δ-tungsten mononitride, B_N, 1 in 18 / DFT-r2SCAN / lattice parameter a: 2.865 Å / unit-cell parameter c: 2.878 Å / mean distance between the dopant and its 6 nearest neighbours: 2.197 Å / relative change in volume per atom: 0.442 %
Hg3Zn2Te5 in I-4m2, No. 119 / DFT-HSE06 / lattice parameter a: 4.516 Å / unit-cell parameter c: 32.06 Å / mass density: 6.962 g cm⁻³ / average distance from each atom to its closest neighbor: 2.742 Å / minimum atomic pair distance r_min: 2.687 Å
CaTiF6 (calcium hexafluorotitanate) in R-3, No. 148 / DFT-PBEsol / lattice parameter a: 5.780 Å / unit-cell parameter c: 14.27 Å
chalcopyrite zinc germanium arsenide in I-42d, No. 122, B_Ge, 1 in 8 / DFT-r2SCAN / lattice parameter a: 5.603 Å / unit-cell parameter c: 11.11 Å / mean distance between the dopant and its 4 nearest neighbours: 2.139 Å / relative change in volume per atom: -3.226 %
BaYP2O8 in P-3m1, No. 164, Cl_O (1-fold site), 1 in 24 / DFT-r2SCAN / lattice parameter a: 5.435 Å / unit-cell parameter c: 7.642 Å / d_avg (doped site to nearest atom): 2.096 Å / relative change in volume per atom: 1.565 %
BaBe2ZnB2O6F2 in P-3, No. 147 / DFT-r2SCAN / lattice parameter a: 4.599 Å / unit-cell parameter c: 7.684 Å; vs experiment: a = 4.6, c = 7.704 Å (293 K, X-ray diffraction)
SrO2 (strontium peroxide) in Cmcm, No. 63, Ca_Sr, 1 in 12 / DFT-r2SCAN / lattice parameter a: 5.093 Å / unit-cell parameter b: 8.271 Å / unit-cell parameter c: 4.870 Å / mean distance between the dopant and its 8 nearest neighbours: 2.457 Å / relative change in volume per atom: -1.625 %
In5Ga2P4As3 in Cm, No. 8 / DFT-r2SCAN / lattice parameter a: 7.179 Å / unit-cell parameter b: 4.145 Å / unit-cell parameter c: 23.93 Å
Ti2As in P31m, No. 157, Ta_Ti (11-fold site), 1 in 18 / DFT-r2SCAN / lattice parameter a: 6.833 Å / unit-cell parameter c: 3.562 Å / mean distance between the dopant and its 11 nearest neighbours: 2.878 Å / relative change in volume per atom: 0.122 %
rock-salt MgSe in Fm-3m, Pt substituting for Mg, 1 in 16 / DFT-r2SCAN / lattice parameter a: 5.475 Å / mean distance between the dopant and its 6 nearest neighbours: 2.693 Å / relative change in volume per atom: 0.573 %
Sr4IrPd in C2/c, No. 15 / DFT-r2SCAN / lattice parameter a: 8.831 Å / unit-cell parameter b: 13.46 Å / unit-cell parameter c: 6.820 Å / mass density: 5.490 g cm⁻³ / average distance from each atom to its closest neighbor: 3.061 Å / cell angle beta (conventional cell): 104.4 degrees
LaY2Ni4Zn2 in C2/m, No. 12, Sc_Y, 1 in 8 / DFT-r2SCAN / lattice parameter a: 9.705 Å / unit-cell parameter b: 4.141 Å / unit-cell parameter c: 8.092 Å / mean distance between the dopant and its 13 nearest neighbours: 3.041 Å / relative change in volume per atom: -1.002 %
Hg2Mo2O7 in P2/c, No. 13, Nb_Mo, 1 in 8 / DFT-r2SCAN (remark: doubtful: the cells may differ in a second way, such as a distortion that only some of them made, so their differences needn't come from the stated change) / lattice parameter a: 6.016 Å / unit-cell parameter b: 3.904 Å / unit-cell parameter c: 14.32 Å / relative change in volume per atom: -2.837 %
ScInAl2N4 in R-3m, No. 166 / DFT-r2SCAN / lattice parameter a: 3.056 Å / unit-cell parameter c: 60.07 Å
ZrPdSi in Pnma, No. 62, Ta_Zr, 1 in 8 / DFT-r2SCAN / lattice parameter a: 6.593 Å / unit-cell parameter b: 3.888 Å / unit-cell parameter c: 7.583 Å / mean distance between the dopant and its 15 nearest neighbours: 3.028 Å / relative change in volume per atom: -1.289 %
Cs2PoCl2Br4 in I4/mmm, No. 139 / DFT-HSE06 / lattice parameter a: 7.896 Å / unit-cell parameter c: 11.19 Å / mass density: 4.120 g cm⁻³ / average distance from each atom to its closest neighbor: 2.974 Å / minimum atomic pair distance r_min: 2.605 Å
Cu2HgSnS4 in I-42m, Al substituting for Cu, 25% Al / DFT-r2SCAN / lattice parameter a: 5.579 Å / unit-cell parameter c: 11.55 Å / mean distance between the dopant and its 4 nearest neighbours: 2.287 Å / relative change in volume per atom: 5.362 %
Pd5Ge in C2/m, No. 12, Pt_Pd (next to 2 Ge and 9 Pd), 1 in 30 / DFT-r2SCAN / lattice parameter a: 5.539 Å / unit-cell parameter b: 7.724 Å / unit-cell parameter c: 8.472 Å / mean distance between the dopant and its 11 nearest neighbours: 2.780 Å / relative change in volume per atom: 0.084 %
La2PdO2 in I4/mmm, No. 139 / DFT-PBEsol / lattice parameter a: 3.948 Å / unit-cell parameter c: 12.75 Å
Ca4IrO6 in R-3c, Sb substituting for Ca (8-fold site), 1 in 16 / DFT-r2SCAN / lattice parameter a: 9.343 Å / unit-cell parameter c: 11.12 Å / mean distance between the dopant and its 8 nearest neighbours: 2.517 Å / relative change in volume per atom: 0.677 %
LaPt4Ga6 in P-6m2, No. 187 / DFT-r2SCAN / lattice parameter a: 7.372 Å / unit-cell parameter c: 4.042 Å
cubic perovskite strontium metasilicate, Pb_Sr, 1 in 8 / DFT-PBEsol / lattice parameter a: 3.659 Å / mean distance between the dopant and its 12 nearest neighbours: 2.612 Å / relative change in volume per atom: 0.596 %
NaBe4As3 in P4/mmm, No. 123 / DFT-r2SCAN / lattice parameter a: 3.723 Å / unit-cell parameter c: 9.438 Å
Ni3Sb in I4/mmm / DFT-r2SCAN / lattice parameter a: 3.675 Å / unit-cell parameter c: 14.91 Å